Q: What does EAM (force field) give for AgNi₂Al in P3m1 (-2.4% (101̄0) biaxial strain)?
A: The E_strain is 8.559 meV per atom and the mean in-plane stress (negative in compression) is -4.104 GPa.

Task: estimate the PBEsol result for Zn₄VN₄ in P4̄3m (at a pressure of 2.5 GPa).
Answer: volume 11.3 Å³/atom

Task: estimate the PBE+rVV10L result for ordered In₀.₅Ga₀.₅N in Pna2₁ (remark: doubtful: it includes the strain energy of another functional's geometry).
Answer: structural energy difference relative to the R3̄m form -345.0 meV per atom

Task: estimate the PBEsol result for ordered Mg₀.₅Cd₀.₂₅Zn₀.₂₅O in Pm (+1.6% biaxial strain in (001), no Poisson relaxation).
Answer: E_strain 4.772 meV per atom and mean in-plane stress (negative in compression) 3.885 GPa

Task: estimate the r2SCAN result for RuNi3Si4 in Pm (+0.5% biaxial strain in the (001) plane).
Answer: density of states within about 0.2 eV of the Fermi energy 0.212 states/eV per atom

Q: What does GW (G0W0@PBE) give for Sr2CaO3 in P-3m1 (+1.2% biaxial strain in the (0001) plane)?
A: The calculated lowest direct band-gap energy E_dir is 5.316 eV.

Task: estimate the PBEsol result for ordered Hf₀.₅Zr₀.₅SiO₄ in I4̄m2 (-0.5% (110) biaxial strain).
Answer: calculated VBM–CBM gap 4.47 eV

In experiments on Sn (I41/amd), the volume is 27.06 Å³/atom (298 K, diffraction).
Q: What does PBEsol give for simple cubic tin?
A: The volume is 27.8 Å³/atom.

Q: What does rigid-ion Morse (force field) give for Sn2GeSiO8 in Cmmm (+1.5% biaxial strain in the (001) plane)?
A: The E_strain is 6.694 meV per atom and the mean in-plane stress (negative in compression) is 6.763 GPa.

In the lab, unstrained IrO2 (rutile, P42/mnm) shows a highest zone-centre phonon of 752 cm⁻¹ (A1g, highest of Raman-active modes only, Raman scattering).
Task: estimate the PBEsol result for pyrite iridium oxide (+2% biaxial strain in (111), no Poisson relaxation) (remark: without LO-TO splitting).
Answer: maximum zone-center phonon frequency (no LO-TO splitting) 659 1/cm

Task: estimate the PBEsol+D3(BJ) result for ordered AlSe₀.₇₅S₀.₂₅ in P3m1.
Answer: CBM effective mass 0.47 m_0

Task: estimate the MACE-MPA-0 (machine-learned potential) result for AlCo in R3̄m.
Answer: volume 12.2 Å³/atom

Q: What does HSE06 give for half-Heusler TiPtGe (-0.8% (001) biaxial strain)?
A: The calculated VBM–CBM gap is 1.64 eV.

Measurements on SnS2 (berndtite, P-3m1) find a formation enthalpy of -36.7 kcal/mol.
Q: What does MACE-MPA-0 (machine-learned potential) give for SnS2 in Imma (remark: doubtful: it includes the strain energy of another functional's geometry)?
A: The formation energy from the elements is -0.18 eV per atom.

Task: estimate the PBE0@PBE result for ordered Cd₀.₁₂₅Hg₀.₁₂₅Zn₀.₇₅S in P3m1.
Answer: calculated lowest direct band-gap energy E_dir 2.554 eV

Task: estimate the PBEsol result for LiHTa2O6 in R3 (at 1.5 GPa).
Answer: volume 9.5 Å³/atom